In experiments on unstrained ZnGeN2 (orthorhombic, Pna21), the band gap is 3.3 eV. With PBE0@PBE, we obtain for zinc germanium nitride (R$\bar{3}$m, rhombohedral) (under biaxial strain of -3.6% in the (0001) plane) a calculated band gap E$_{g}$ of 2.98 eV.

With r²SCAN, we obtain for C15 CaIr$_{2}$ (Fd$\bar{3}$m, cubic) an electronic DOS in a window of about ±0.2 eV centered on the Fermi energy of 0.902 states/eV per atom.

With PET-OMAD-S (machine-learned potential), we obtain for ordered Hg$_{0.5}$Zn$_{0.5}$Se (P3m1, trigonal) a B$_{0}$ of 55 GPa.

Calculations on cubic SrF2 (Fm-3m) with GW (G0W0@PBE) yield a calculated minimum vertical band gap of 10.30 eV.

Experimentally, unstrained SiO2 (P42/mnm) has an optical gap of 8.75 eV (single crystal, 290 K, optical absorption threshold). With GGA-PBE, we obtain for β-cristobalite silica (I$\bar{4}$2d, tetragonal) (+2% axial strain in the [001] direction) a calculated minimum vertical band gap of 6.570 eV.

With LDA, we obtain for Mg1 Ni1 P1 (F$\bar{4}$3m, cubic) an atomic volume of 13.8 Å³ per atom.

With PET-OMAD-S (machine-learned potential), we obtain for CsCl-type IrAl a Hill shear modulus of 113.7 GPa, an isotropic Young's modulus in the Voigt–Reuss–Hill (VRH) scheme of 292.3 GPa, an elastic tensor component C$_{11}$ of 349.6 GPa, an elastic tensor component C$_{12}$ of 165.8 GPa, an elastic tensor component C$_{44}$ of 131.0 GPa and a Poisson's ratio (Voigt–Reuss–Hill average) of 0.285.

With PW91, we obtain for InAlO3 (R3m) (-1.2% biaxial strain in the (0001) plane) an electron band mass of 0.26 m0.

Calculations on RbSnAs (P63mc) with PET-MAD-S 1.6 (machine-learned potential) yield a Hill shear modulus of 15.42 GPa, an isotropic Young's modulus in the Voigt–Reuss–Hill (VRH) scheme of 38.69 GPa, an elastic tensor component C$_{11}$ of 45.81 GPa, an elastic tensor component C$_{12}$ of 17.66 GPa, an elastic tensor component C$_{13}$ of 15.99 GPa and an elastic tensor component C$_{33}$ of 45.11 GPa.

With GFN1-xTB (tight binding), we obtain for B3N2As (I-4m2) a calculated band gap E$_{g}$ of 3.18 eV.

With GGA-PBEsol, we obtain for ordered Mg$_{0.5}$Zn$_{0.5}$O (P3m1, trigonal) (under biaxial strain of +2% in the (0001) plane) a lattice strain perpendicular to the (0001) planes of -2.722 %.

Calculations on Ba1 Cd1 (Pm$\bar{3}$m, cubic) with AM05 yield an electronic DOS in a window of about ±0.2 eV centered on the Fermi energy of 0.636 states/eV per atom and a mean carrier speed at the Fermi energy of 6.911 10⁵ m/s.

Experimentally, CaWO4 (I41/a) has a shear modulus of 37 GPa, a Young's modulus of 96 GPa, a C11 of 143 GPa (single crystal, 293 K), a C12 of 65.9 GPa (4.2 K, ultrasound velocities) and a C13 of 50.4 GPa (single crystal, 293 K). Calculations on calcium tungstate (I4$_{1}$/a, tetragonal) with GGA-PBEsol yield a Hill shear modulus of 28.53 GPa, an isotropic Young's modulus in the Voigt–Reuss–Hill (VRH) scheme of 76.65 GPa, an elastic tensor component C$_{11}$ of 142.5 GPa, an elastic tensor component C$_{12}$ of 70.48 GPa and an elastic tensor component C$_{13}$ of 45.91 GPa.

Calculations on ZrVWC2 (R3m) with GGA-PBEsol (remark: without LO-TO splitting) yield a maximum zone-center phonon frequency (no LO-TO splitting) of 671 1/cm.

In experiments on Ga0.25Al0.75N (alloy, P63mc), the band gap is 5.2 eV (film, doped, 295 K, photoluminescence). Calculations on ordered Ga$_{0.25}$Al$_{0.75}$N (P$\bar{4}$m2, tetragonal) (+3% axial strain in the [001] direction) with HSE06@PBE yield a calculated band gap E$_{g}$ of 4.41 eV.

With GGA-PBEsol, we obtain for Al2 Ga1 N3 (P3m1, trigonal) (under biaxial strain of -2% in the (0001) plane) a B$_{0}$ of 224 GPa.

Calculations on Ca1 O8 Sr1 W2 (I$\bar{4}$, tetragonal) with GGA-PBEsol yield a B$_{0}$ of 76 GPa.

When SiC (β (cubic), F-43m) at ambient pressure is measured, the bulk modulus is 224 GPa. With GGA-PBEsol, we obtain for 2H-silicon carbide (at 4 gigapascals) a B$_{0}$ of 238 GPa.

Calculations on rock-salt magnesium sulfide (sheared by +3% between the [110] and [001] axes) with PBEsol on HSE06 bands+SOC yield a directionally averaged electron mobility at 300 K of 140.2 cm²/(V s) and a directionally averaged hole mobility at 300 K of 30.40 cm²/(V s).

In experiments on LiBr (NaCl structure, Fm-3m) at ambient pressure, the band gap is 7.95 eV. With HSE06, we obtain for NaCl-type lithium bromide (at 5 gigapascals) a calculated band gap E$_{g}$ of 6.81 eV.

Measurements on VPt2 (Immm) find a volume of 14.39 Å³/atom (diffraction). With GGA-PBEsol, we obtain for MoPt2-type VPt$_{2}$ an atomic volume of 14.1 Å³ per atom.

Measurements on unstrained La (Fm-3m) find a volume of 37.30 Å³/atom (diffraction). Calculations on face-centered cubic lanthanum (under biaxial strain of -2% in the (001) plane) with GGA-PBE yield an atomic volume of 36.0 Å³ per atom.

With GGA-PBE, we obtain for In3W (Fm-3m) (remark: doubtful: it includes the strain energy of another functional's geometry) an alloy formation energy referenced to the Im$\bar{3}$m phases of tungsten and indium of 948.6 meV per atom.

As measured, Ba2SnO4 (I4/mmm) has a volume of 16.17 Å³/atom (diffraction). Calculations on Ruddlesden-Popper barium orthostannate (I4/mmm, tetragonal) with PET-OMAD-S (machine-learned potential) yield an atomic volume of 16.3 Å³ per atom.

With RPBE, we obtain for Cu3Au-type Ag$_{3}$Au an atomic volume of 18.3 Å³ per atom.

Calculations on antifluorite sodium selenide with GGA-PBEsol yield a Poisson's ratio (Voigt–Reuss–Hill average) of 0.247, a polycrystalline P-wave velocity of 4.164 km/s, a transverse wave speed c$_{T}$ in a polycrystalline solid of 2.415 km/s and a Debye temperature derived from elastic moduli of 269.4 K.

Calculations on Mo1 Nb1 (Pm$\bar{3}$m, cubic) with r²SCAN yield an electronic DOS in a window of about ±0.2 eV centered on the Fermi energy of 0.567 states/eV per atom, a direction-averaged Drude plasma frequency of 8.348 eV and an orientation-averaged ρλ product of 6.521 10⁻¹⁶ Ω m².

With GGA-PBEsol, we obtain for O3-NaRhO$_{2}$ a min. optical phonon freq. at Γ (imag. as negative) of 175.0 1/cm, a mean phonon thermal conductivity κ$_{ph}$ at a temperature of 300 K of 39.03 W/(m K), a 300 K lattice thermal conductivity (LTC) transverse to the c axis of 54.28 W/(m K), a lattice thermal conductivity κ$_{L}$ along c at 300 K of 8.538 W/(m K) and an orientation-averaged phonon thermal conductivity at 300 K for isotopically pure material of 39.09 W/(m K).

Experiment gives unstrained Ta (Im-3m) a resistivity of 13.1 μΩ cm (polycrystal, 293 K, handbook value) and an electron–phonon coupling constant of 0.69 (empirical, from tunnelling or Tc measurements). Experiment gives unstrained Ta (bcc, Im-3m) a resistivity of 13 μΩ cm (298 K). Calculations on tantalum (Im$\bar{3}$m, cubic) (under biaxial strain of +1% in the (001) plane) with GGA-PBEsol yield an e-ph resistivity at 300 K (I ∥ ab) of 13.23 micro-ohm cm, a phonon-induced electrical resistivity in the c direction at 300 K of 12.58 micro-ohm cm, a total EPC strength λ of 0.959 and an average distance an electron travels between collisions at 300 K of 3.581 nm.

Calculations on WMoSi (R3m) with GGA-PBEsol (remark: doubtful: the cell is unstable against strain in DFT) yield an elastic tensor component C$_{11}$ of 225.5 GPa, an elastic tensor component C$_{12}$ of 282.3 GPa, an elastic tensor component C$_{13}$ of 215.1 GPa, an elastic tensor component C$_{33}$ of 346.7 GPa and an elastic tensor component C$_{44}$ of 9.53 GPa.

Calculations on B2 cobalt aluminide with rev-vdW-DF2 yield an electronic DOS in a window of about ±0.2 eV centered on the Fermi energy of 0.436 states/eV per atom, a mean carrier speed at the Fermi energy of 3.147 10⁵ m/s, a direction-averaged Drude plasma frequency of 4.005 eV and an orientation-averaged ρλ product of 17.14 10⁻¹⁶ Ω m².

Experiment gives unstrained Na3SbSe4 (I-43m) a volume of 26.38 Å³/atom (diffraction). Calculations on cubic Na3SbSe4 (I-43m) (+1% biaxial strain in the (001) plane) with PET-OMat-S (machine-learned potential) yield an atomic volume of 27.3 Å³ per atom.